Calculated properties

GGA-PBEsol run on TaNb2N3 (P-62m) finished: mean atomic volume = 10.7 Å³ per atom
r²SCAN run on griceite (LiF) finished: mean atomic volume = 8.1 Å³ per atom; vs experiment: volume 8.17 Å³/atom (diffraction)
PW91 run on antiperovskite Ca3GeN finished: mean atomic volume = 22.4 Å³ per atom; vs experiment: volume 21.53 Å³/atom (diffraction)
GGA-PBEsol run on 3C-SiC (F-43m) finished: mean atomic volume = 10.3 Å³ per atom; vs experiment: volume 10.35 Å³/atom (diffraction)
r²SCAN run on perovskite KZnF3 (Pm-3m), at 3 GPa finished: mean atomic volume = 12.9 Å³ per atom; vs experiment: KZnF3 (Pm-3m) at ambient pressure: volume 13.29 Å³/atom (diffraction)
GGA-PBEsol run on hexagonal Na3P (P6_3/mmc) finished: mean atomic volume = 23.1 Å³ per atom; vs experiment: volume 23.32 Å³/atom (165 K, diffraction)
PET-MAD-S 1.6 (machine-learned potential) run on C15 ZrZn2 (Fd-3m) finished: mean atomic volume = 16.4 Å³ per atom; vs experiment: volume 16.86 Å³/atom (diffraction)
vdW-DF run on LaRh3B (Pm-3m) finished: mean atomic volume = 16.4 Å³ per atom; vs experiment: volume 15.27 Å³/atom (diffraction)
r²SCAN run on ordered GeS0.5Te0.5 (R-3m) finished: mean atomic volume = 22.9 Å³ per atom
GGA-PBEsol run on B2AsSb (R3m), +1.5% uniaxial strain along [0001] finished: mean atomic volume = 15.9 Å³ per atom
DFT-LDA run on Ba (Im-3m), at 3 GPa finished: mean atomic volume = 42.4 Å³ per atom; vs experiment: Ba (Im-3m) at ambient pressure: volume 62.50 Å³/atom (5 K, diffraction)
DFT-LDA run on BaSn (Cmcm) finished: mean atomic volume = 37.0 Å³ per atom; vs experiment: volume 38.53 Å³/atom (diffraction)
PET-OMat-S (machine-learned potential) run on CuAu-ordered GaAlAs2 (P-4m2) finished: mean atomic volume = 23.7 Å³ per atom
GGA-PBE run on AgAl3 (P4/mmm) finished: mean atomic volume = 16.8 Å³ per atom
DFT-LDA run on Li2CuGe (F-43m) finished: mean atomic volume = 12.4 Å³ per atom
DFT-LDA run on alpha2-Ti3Al, at 3 GPa finished: mean atomic volume = 15.2 Å³ per atom; vs experiment: Ti3Al (P63/mmc) at ambient pressure: volume 16.72 Å³/atom (300 K, diffraction)